First-principles data

ZrLi₄CO₆ in #5, in the unit cell of Li₄TiCO₆
functional: PBE0
computed E_gap: 6.91 eV

PBr₃ in #173, biaxial ε∥ = +0.5%, (0001) plane
functional: GLLB-SC
computed E_gap: 4.85 eV

Ge4SSe3 in Pm, +2% uniaxial strain along [100]
functional: r2SCAN+rVV10
computed E_gap: 1.11 eV
measured: GeS0.25Se0.75 (alloy, Pnma): band gap 1.27 eV (nanostructure, diffuse reflectance)

ordered W₀.₅Mo₀.₅S₂ in #187, under uniaxial strain of +1.2% in the [0001] direction
functional: HSE06@PBE
computed E_gap: 1.36 eV
measured: unstrained W0.5Mo0.5S2 (alloy, P63/mmc): band gap 1.4 eV (photoluminescence at ambient conditions)

Ge₂N₂O in #36
functional: HSE03
computed E_gap: 3.70 eV

SnGe3O8 in Cmmm, -1.2% uniaxial strain along [010]
functional: revPBE+D3(BJ)
computed E_gap: 1.10 eV

ordered AlP₀.₃₇₅As₀.₆₂₅ in #160, biaxial ε∥ = +1%, (0001) plane
functional: DFT-PBEsol
computed E_gap: 1.25 eV

KGaSe2 in I-42d
functional: HSEsol
computed E_gap: 2.65 eV